## tetradymite-type Sb2SeTe2 (space group R-3m)
Boltzmann equation in r²SCAN+rVV10 results
ratio of coherence conductivity κc to total lattice thermal conductivity κL at 300 K (BTE with the r2SCAN functional): 8.46 %
ratio of largest to smallest principal lattice thermal conductivity at 300 K from the phonon Boltzmann equation at the r²SCAN level: 3.73
lowest directional κL at 300 K (r2SCAN, phonon BTE): 0.68 W/m·K
average phonon linewidth-to-frequency ratio at 300 K from the Boltzmann transport equation with r2SCAN: 3.38 %
BTE-calculated mean phonon thermal conductivity κph at 300 K using the r²SCAN functional: 1.92 W/m·K

## Cu2ZnSiSe4 (space group Pmn21)
Boltzmann equation in r²SCAN results
ratio of coherence conductivity κc to total lattice thermal conductivity κL at 300 K (BTE with the r2SCAN functional): 2.84 %
ratio of largest to smallest principal lattice thermal conductivity at 300 K from the phonon Boltzmann equation at the r²SCAN level: 1.27
lowest directional κL at 300 K (r2SCAN, phonon BTE): 4.31 W/m·K
average phonon linewidth-to-frequency ratio at 300 K from the Boltzmann transport equation with r2SCAN: 2.15 %
average lattice thermal conductivity at 300 K (r2SCAN): 4.9 W/m·K

## α-Ga2O3 (space group R-3c)
Boltzmann equation in r²SCAN results
ratio of coherence conductivity κc to total lattice thermal conductivity κL at 300 K (BTE with the r2SCAN functional): 3.51 %
ratio of largest to smallest principal lattice thermal conductivity at 300 K from the phonon Boltzmann equation at the r²SCAN level: 1.19
lowest directional κL at 300 K (r2SCAN, phonon BTE): 14.19 W/m·K
average phonon linewidth-to-frequency ratio at 300 K from the Boltzmann transport equation with r2SCAN: 1.97 %
BTE-calculated mean phonon thermal conductivity κph at 300 K using the r²SCAN functional: 15.11 W/m·K
measured: Ga2O3 (β, C2/m): thermal conductivity = 21 W/(m K)

## rhombohedral ordered ZnTe0.5S0.5 (space group R3m)
Boltzmann equation in r²SCAN+rVV10 results
ratio of coherence conductivity κc to total lattice thermal conductivity κL at 300 K (BTE with the r2SCAN functional): 0.82 %
ratio of largest to smallest principal lattice thermal conductivity at 300 K from the phonon Boltzmann equation at the r²SCAN level: 1.14
lowest directional κL at 300 K (r2SCAN, phonon BTE): 9.54 W/m·K
average phonon linewidth-to-frequency ratio at 300 K from the Boltzmann transport equation with r2SCAN: 2.19 %
BTE-calculated mean phonon thermal conductivity κph at 300 K using the r²SCAN functional: 10.41 W/m·K
average lattice thermal conductivity at 300 K for a grain size of 20 nm (r2SCAN+rVV10): 2.51 W/m·K

## hexagonal AgO2Sc (space group P63/mmc)
Boltzmann equation in r²SCAN results
ratio of coherence conductivity κc to total lattice thermal conductivity κL at 300 K (BTE with the r2SCAN functional): 0.78 %
ratio of largest to smallest principal lattice thermal conductivity at 300 K from the phonon Boltzmann equation at the r²SCAN level: 1.62
lowest directional κL at 300 K (r2SCAN, phonon BTE): 20.76 W/m·K
average phonon linewidth-to-frequency ratio at 300 K from the Boltzmann transport equation with r2SCAN: 2.88 %
average lattice thermal conductivity at 300 K (r2SCAN): 25.0 W/m·K

## 2H-WS2 (space group P63/mmc)
Boltzmann equation in r²SCAN+rVV10 results
ratio of coherence conductivity κc to total lattice thermal conductivity κL at 300 K (BTE with the r2SCAN functional): 0.02 %
ratio of largest to smallest principal lattice thermal conductivity at 300 K from the phonon Boltzmann equation at the r²SCAN level: 51.48
average phonon linewidth-to-frequency ratio at 300 K from the Boltzmann transport equation with r2SCAN: 0.13 %
BTE-calculated mean phonon thermal conductivity κph at 300 K using the r²SCAN functional: 135.60 W/m·K
average lattice thermal conductivity at 300 K for a grain size of 20 nm (r2SCAN+rVV10): 9.02 W/m·K
measured: thermal conductivity = 53 W/(m K) (bilayer)

## orthorhombic ordered MgTe0.75S0.25 (space group Pmm2)
Boltzmann equation in r²SCAN results
ratio of coherence conductivity κc to total lattice thermal conductivity κL at 300 K (BTE with the r2SCAN functional): 0.74 %
ratio of largest to smallest principal lattice thermal conductivity at 300 K from the phonon Boltzmann equation at the r²SCAN level: 1.34
lowest directional κL at 300 K (r2SCAN, phonon BTE): 7.62 W/m·K
average phonon linewidth-to-frequency ratio at 300 K from the Boltzmann transport equation with r2SCAN: 0.90 %
average lattice thermal conductivity at 300 K (r2SCAN): 8.55 W/m·K

## monoclinic GeNaO5Sb (space group C2/c)
Boltzmann equation in r²SCAN+rVV10 results
ratio of coherence conductivity κc to total lattice thermal conductivity κL at 300 K (BTE with the r2SCAN functional): 13.12 %
ratio of largest to smallest principal lattice thermal conductivity at 300 K from the phonon Boltzmann equation at the r²SCAN level: 1.60
lowest directional κL at 300 K (r2SCAN, phonon BTE): 2.85 W/m·K
average phonon linewidth-to-frequency ratio at 300 K from the Boltzmann transport equation with r2SCAN: 3.70 %
average lattice thermal conductivity at 300 K (r2SCAN+rVV10): 3.56 W/m·K

## rhombohedral CdGaSbTe (space group R3m)
Boltzmann equation in r²SCAN+rVV10 results
ratio of coherence conductivity κc to total lattice thermal conductivity κL at 300 K (BTE with the r2SCAN functional): 1.00 %
ratio of largest to smallest principal lattice thermal conductivity at 300 K from the phonon Boltzmann equation at the r²SCAN level: 1.26
lowest directional κL at 300 K (r2SCAN, phonon BTE): 5.85 W/m·K
average phonon linewidth-to-frequency ratio at 300 K from the Boltzmann transport equation with r2SCAN: 1.30 %
average lattice thermal conductivity at 300 K (r2SCAN+rVV10): 6.9 W/m·K

## orthorhombic Cd2Se3Zn (space group Imm2)
Boltzmann equation in r²SCAN+rVV10 results
ratio of coherence conductivity κc to total lattice thermal conductivity κL at 300 K (BTE with the r2SCAN functional): 1.90 %
ratio of largest to smallest principal lattice thermal conductivity at 300 K from the phonon Boltzmann equation at the r²SCAN level: 1.15
lowest directional κL at 300 K (r2SCAN, phonon BTE): 4.81 W/m·K
average phonon linewidth-to-frequency ratio at 300 K from the Boltzmann transport equation with r2SCAN: 2.33 %
BTE-calculated mean phonon thermal conductivity κph at 300 K using the r²SCAN functional: 5.14 W/m·K
measured: Cd2Se3Zn (alloy, P63mc): thermal conductivity = 2.449 W/(m K) (295 K, photopyroelectric diffusivity and effusivity)

## SnSi2S6 (space group C2/c)
Boltzmann equation in r²SCAN+rVV10 results
ratio of coherence conductivity κc to total lattice thermal conductivity κL at 300 K (BTE with the r2SCAN functional): 5.00 %
ratio of largest to smallest principal lattice thermal conductivity at 300 K from the phonon Boltzmann equation at the r²SCAN level: 1.18
lowest directional κL at 300 K (r2SCAN, phonon BTE): 2.65 W/m·K
average phonon linewidth-to-frequency ratio at 300 K from the Boltzmann transport equation with r2SCAN: 1.30 %
BTE-calculated mean phonon thermal conductivity κph at 300 K using the r²SCAN functional: 2.83 W/m·K

## rhombohedral F3Ga
Boltzmann equation in r²SCAN results
ratio of coherence conductivity κc to total lattice thermal conductivity κL at 300 K (BTE with the r2SCAN functional): 3.65 %
ratio of largest to smallest principal lattice thermal conductivity at 300 K from the phonon Boltzmann equation at the r²SCAN level: 1.53
lowest directional κL at 300 K (r2SCAN, phonon BTE): 10.00 W/m·K
average phonon linewidth-to-frequency ratio at 300 K from the Boltzmann transport equation with r2SCAN: 1.90 %
average lattice thermal conductivity at 300 K (r2SCAN): 11.78 W/m·K

## rhombohedral Ho3O6Sc (space group R-3)
Boltzmann equation in r²SCAN results
ratio of coherence conductivity κc to total lattice thermal conductivity κL at 300 K (BTE with the r2SCAN functional): 2.97 %
ratio of largest to smallest principal lattice thermal conductivity at 300 K from the phonon Boltzmann equation at the r²SCAN level: 1.14
lowest directional κL at 300 K (r2SCAN, phonon BTE): 11.36 W/m·K
average phonon linewidth-to-frequency ratio at 300 K from the Boltzmann transport equation with r2SCAN: 1.45 %
average lattice thermal conductivity at 300 K (r2SCAN): 12.4 W/m·K

## zircon-type ScVO4 (space group I41/amd)
Boltzmann equation in r²SCAN results
ratio of coherence conductivity κc to total lattice thermal conductivity κL at 300 K (BTE with the r2SCAN functional): 19.40 %
ratio of largest to smallest principal lattice thermal conductivity at 300 K from the phonon Boltzmann equation at the r²SCAN level: 1.04
lowest directional κL at 300 K (r2SCAN, phonon BTE): 3.79 W/m·K
average phonon linewidth-to-frequency ratio at 300 K from the Boltzmann transport equation with r2SCAN: 3.95 %
average lattice thermal conductivity at 300 K (r2SCAN): 3.9 W/m·K

## monoclinic IrK4O4 (space group C2/m)
Boltzmann equation in r²SCAN results
ratio of coherence conductivity κc to total lattice thermal conductivity κL at 300 K (BTE with the r2SCAN functional): 14.85 %
mean phonon Γ/ω (r2SCAN, 300 K): 5.2 %

## tetragonal AlGaTe4Zn (space group I-4)
Boltzmann equation in r²SCAN results
ratio of coherence conductivity κc to total lattice thermal conductivity κL at 300 K (BTE with the r2SCAN functional): 0.67 %
ratio of largest to smallest principal lattice thermal conductivity at 300 K from the phonon Boltzmann equation at the r²SCAN level: 1.11
lowest directional κL at 300 K (r2SCAN, phonon BTE): 6.06 W/m·K
average phonon linewidth-to-frequency ratio at 300 K from the Boltzmann transport equation with r2SCAN: 0.85 %
BTE-calculated mean phonon thermal conductivity κph at 300 K using the r²SCAN functional: 6.28 W/m·K
r2SCAN orientationally averaged lattice thermal conductivity κ_lat for 50 nm grains at 300 K: 2.4 W/m·K

## orthorhombic N2SiZn (space group Pna21)
Boltzmann equation in r²SCAN results
ratio of coherence conductivity κc to total lattice thermal conductivity κL at 300 K (BTE with the r2SCAN functional): 0.40 %
ratio of largest to smallest principal lattice thermal conductivity at 300 K from the phonon Boltzmann equation at the r²SCAN level: 1.19
lowest directional κL at 300 K (r2SCAN, phonon BTE): 50.67 W/m·K
average phonon linewidth-to-frequency ratio at 300 K from the Boltzmann transport equation with r2SCAN: 0.75 %
average lattice thermal conductivity at 300 K (r2SCAN): 54.37 W/m·K

## Sr5MoN5 (space group C2/m)
Boltzmann equation in r²SCAN+rVV10 results
ratio of coherence conductivity κc to total lattice thermal conductivity κL at 300 K (BTE with the r2SCAN functional): 11.75 %
ratio of largest to smallest principal lattice thermal conductivity at 300 K from the phonon Boltzmann equation at the r²SCAN level: 1.76
lowest directional κL at 300 K (r2SCAN, phonon BTE): 1.48 W/m·K
average phonon linewidth-to-frequency ratio at 300 K from the Boltzmann transport equation with r2SCAN: 3.33 %
average lattice thermal conductivity at 300 K (r2SCAN+rVV10): 2.19 W/m·K

## rutile MgF2 (space group P42/mnm)
Boltzmann equation in r²SCAN results
ratio of coherence conductivity κc to total lattice thermal conductivity κL at 300 K (BTE with the r2SCAN functional): 1.75 %
ratio of largest to smallest principal lattice thermal conductivity at 300 K from the phonon Boltzmann equation at the r²SCAN level: 1.60
lowest directional κL at 300 K (r2SCAN, phonon BTE): 18.68 W/m·K
average phonon linewidth-to-frequency ratio at 300 K from the Boltzmann transport equation with r2SCAN: 1.17 %
average lattice thermal conductivity at 300 K (r2SCAN): 22.4 W/m·K
measured: thermal conductivity = 14.7 W/(m K) (ceramic, 300 K, hot pressed)

## orthorhombic AsPSnZn (space group I212121)
Boltzmann equation in r²SCAN+rVV10 results
ratio of coherence conductivity κc to total lattice thermal conductivity κL at 300 K (BTE with the r2SCAN functional): 0.00 %
lattice thermal conductivity anisotropy κ_max/κ_min at 300 K (dispersion-corrected r2SCAN): 1.11
lattice thermal conductivity along the least conductive direction at 300 K (dispersion-corrected r2SCAN): 23.39 W/m·K
r2SCAN+vdW average phonon linewidth-to-frequency ratio at 300 K: 0.9 %
BTE-calculated mean phonon thermal conductivity κph at 300 K using the r²SCAN functional: 24.61 W/m·K
measured: AsPSnZn (alloy, I-42d): thermal conductivity = 2.3 W/(m K) (300 K, flash thermal diffusivity)

## cubic OsSbTa (space group F-43m)
Boltzmann equation in r²SCAN results
ratio of coherence conductivity κc to total lattice thermal conductivity κL at 300 K (BTE with the r2SCAN functional): 0.19 %
ratio of largest to smallest principal lattice thermal conductivity at 300 K from the phonon Boltzmann equation at the r²SCAN level: 1.00
lowest directional κL at 300 K (r2SCAN, phonon BTE): 26.13 W/m·K
average phonon linewidth-to-frequency ratio at 300 K from the Boltzmann transport equation with r2SCAN: 0.26 %
average lattice thermal conductivity at 300 K (r2SCAN): 26.1 W/m·K

## CdSc2S4 (space group Fd-3m)
Boltzmann equation in r²SCAN results
ratio of coherence conductivity κc to total lattice thermal conductivity κL at 300 K (BTE with the r2SCAN functional): 5.11 %
ratio of largest to smallest principal lattice thermal conductivity at 300 K from the phonon Boltzmann equation at the r²SCAN level: 1.00
lowest directional κL at 300 K (r2SCAN, phonon BTE): 6.74 W/m·K
average phonon linewidth-to-frequency ratio at 300 K from the Boltzmann transport equation with r2SCAN: 1.52 %
average lattice thermal conductivity at 300 K (r2SCAN): 6.7 W/m·K

## rhombohedral AlLu3O6 (space group R-3)
Boltzmann equation in r²SCAN results
ratio of coherence conductivity κc to total lattice thermal conductivity κL at 300 K (BTE with the r2SCAN functional): 3.56 %
ratio of largest to smallest principal lattice thermal conductivity at 300 K from the phonon Boltzmann equation at the r²SCAN level: 1.13
lowest directional κL at 300 K (r2SCAN, phonon BTE): 10.62 W/m·K
average phonon linewidth-to-frequency ratio at 300 K from the Boltzmann transport equation with r2SCAN: 1.49 %
average lattice thermal conductivity at 300 K (r2SCAN): 11.52 W/m·K

## orthorhombic LaS3Sc (space group Pnma)
Boltzmann equation in r²SCAN results
ratio of coherence conductivity κc to total lattice thermal conductivity κL at 300 K (BTE with the r2SCAN functional): 11.80 %
ratio of largest to smallest principal lattice thermal conductivity at 300 K from the phonon Boltzmann equation at the r²SCAN level: 1.28
lowest directional κL at 300 K (r2SCAN): 2.09 W/m·K
average phonon linewidth-to-frequency ratio at 300 K from the Boltzmann transport equation with r2SCAN: 2.11 %
BTE-calculated mean phonon thermal conductivity κph at 300 K using the r²SCAN functional: 2.41 W/m·K

## pyrite-type MgSe2 (space group Pa-3)
Boltzmann equation in r²SCAN+rVV10 results
ratio of coherence conductivity κc to total lattice thermal conductivity κL at 300 K (BTE with the r2SCAN functional): 1.83 %
ratio of largest to smallest principal lattice thermal conductivity at 300 K from the phonon Boltzmann equation at the r²SCAN level: 1.00
lowest directional κL at 300 K (r2SCAN, phonon BTE): 7.39 W/m·K
r2SCAN+vdW average phonon linewidth-to-frequency ratio at 300 K: 1.1 %
BTE-calculated mean phonon thermal conductivity κph at 300 K using the r²SCAN functional: 7.39 W/m·K

## BaSrMgAs2 (space group Cmc21)
Boltzmann equation in r²SCAN+rVV10 results
ratio of coherence conductivity κc to total lattice thermal conductivity κL at 300 K (BTE with the r2SCAN functional): 3.66 %
ratio of largest to smallest principal lattice thermal conductivity at 300 K from the phonon Boltzmann equation at the r²SCAN level: 1.82
lowest directional κL at 300 K (r2SCAN, phonon BTE): 1.80 W/m·K
average phonon linewidth-to-frequency ratio at 300 K from the Boltzmann transport equation with r2SCAN: 1.45 %
average lattice thermal conductivity at 300 K (r2SCAN+rVV10): 2.53 W/m·K

## AgZn2InS4 (space group I-42m)
Boltzmann equation in r²SCAN results
ratio of coherence conductivity κc to total lattice thermal conductivity κL at 300 K (BTE with the r2SCAN functional): 2.73 %
ratio of largest to smallest principal lattice thermal conductivity at 300 K from the phonon Boltzmann equation at the r²SCAN level: 1.10
lowest directional κL at 300 K (r2SCAN, phonon BTE): 3.54 W/m·K
average phonon linewidth-to-frequency ratio at 300 K from the Boltzmann transport equation with r2SCAN: 1.43 %
BTE-calculated mean phonon thermal conductivity κph at 300 K using the r²SCAN functional: 3.76 W/m·K

## hexagonal Mo4O3Zr9 (space group P63/mmc)
Boltzmann equation in r²SCAN results
ratio of coherence conductivity κc to total lattice thermal conductivity κL at 300 K (BTE with the r2SCAN functional): 3.81 %
mean phonon Γ/ω (r2SCAN, 300 K): 0.6 %

## t-LaO4V
Boltzmann equation in r²SCAN results
ratio of coherence conductivity κc to total lattice thermal conductivity κL at 300 K (BTE with the r2SCAN functional): 3.58 %
ratio of largest to smallest principal lattice thermal conductivity at 300 K from the phonon Boltzmann equation at the r²SCAN level: 1.40
lowest directional κL at 300 K (r2SCAN, phonon BTE): 7.13 W/m·K
average phonon linewidth-to-frequency ratio at 300 K from the Boltzmann transport equation with r2SCAN: 1.84 %
BTE-calculated mean phonon thermal conductivity κph at 300 K using the r²SCAN functional: 8.07 W/m·K

## perovskite CrO3Y
Boltzmann equation in r²SCAN results
ratio of coherence conductivity κc to total lattice thermal conductivity κL at 300 K (BTE with the r2SCAN functional): 3.92 %
average phonon linewidth-to-frequency ratio at 300 K from the Boltzmann transport equation with r2SCAN: 1.39 %

## hexagonal BMg2N3Zn (space group P63/mmc)
Boltzmann equation in r²SCAN results
ratio of coherence conductivity κc to total lattice thermal conductivity κL at 300 K (BTE with the r2SCAN functional): 0.62 %
ratio of largest to smallest principal lattice thermal conductivity at 300 K from the phonon Boltzmann equation at the r²SCAN level: 2.32
lowest directional κL at 300 K (r2SCAN, phonon BTE): 16.59 W/m·K
average phonon linewidth-to-frequency ratio at 300 K from the Boltzmann transport equation with r2SCAN: 0.58 %
BTE-calculated mean phonon thermal conductivity κph at 300 K using the r²SCAN functional: 31.15 W/m·K

## monoclinic AgInMg2S4 (space group Cm)
Boltzmann equation in r²SCAN+rVV10 results
ratio of coherence conductivity κc to total lattice thermal conductivity κL at 300 K (BTE with the r2SCAN functional): 8.99 %
lattice thermal conductivity anisotropy κ_max/κ_min at 300 K (dispersion-corrected r2SCAN): 2.47
lattice thermal conductivity along the least conductive direction at 300 K (dispersion-corrected r2SCAN): 0.95 W/m·K
r2SCAN+vdW average phonon linewidth-to-frequency ratio at 300 K: 3.4 %
BTE-calculated mean phonon thermal conductivity κph at 300 K using the r²SCAN functional: 1.61 W/m·K